ScIn3O6 (Cm, No. 8); MACE-MPA-0 (machine-learned potential) (remark: without LO-TO splitting); highest optical phonon frequency at Γ 613 cm⁻¹
InGaAlP3 (P3m1, No. 156), under uniaxial strain of -2.25% in the [1-100] direction; PBE (remark: without LO-TO splitting); highest optical phonon frequency at Γ 424 cm⁻¹
VNb2TaO8 (P2/m, No. 10); MACE-MPA-0 (machine-learned potential) (remark: without LO-TO splitting); highest optical phonon frequency at Γ 691 cm⁻¹
Sn4C3Ge (P-43m, No. 215); LDA (remark: without LO-TO splitting); highest optical phonon frequency at Γ 539 cm⁻¹
Hg4TeSSe2 (Pm, No. 6); Stillinger-Weber (force field) (remark: without LO-TO splitting); highest optical phonon frequency at Γ 325 cm⁻¹
ordered Sn0.5Si0.5O2 (P6_3mc, No. 186); PBE (remark: without LO-TO splitting); highest optical phonon frequency at Γ 1101 cm⁻¹
rock-salt GaN (Fm-3m, No. 225); GFN1-xTB (tight binding) (remark: without LO-TO splitting); highest optical phonon frequency at Γ 93 cm⁻¹; vs expt.: GaN (F-43m): highest zone-centre phonon 552 cm⁻¹
B2 ZrRu (Pm-3m), -1.2% biaxial strain in the (001) plane; PBEsol (remark: without LO-TO splitting); highest optical phonon frequency at Γ 197 cm⁻¹